| formula | space group | system | functional | remark | theoretical electronic band gap [eV] | experiment |
|---|---|---|---|---|---|---|
| Ga₈RhTa₇F₄₈ | P1, no. 1 | - | HSE06 | - | 3.48 | - |
| antifluorite dicalcium stannide | - | - | HSE06 | - | 1.05 | Ca2Sn (Pnma): band gap = 0.9 eV (298 K) |
| Na₃GdBr₆ | P2₁/c, no. 14 | - | HSE06 | - | 5.28 | - |
| ScU4N5 | R-3m | - | r2SCAN | - | 0.00 | - |
| AgCd8Sb15 | C2 | - | HSE06 | - | 0.38 | - |
| ZnTi₄N₃ | P6₃/mmc, no. 194 | - | HSE06 | - | 0.00 | - |
| TbAgGa₂ | Pnma, no. 62 | - | r²SCAN+rVV10 | 4f levels left out | 0.00 | - |
| Cd (cadmium) | Fm3̄m, no. 225 | treated as non-magnetic | r2SCAN | - | 0.00 | Cd (P63/mmc): band gap = 0 eV (a metal, no gap) |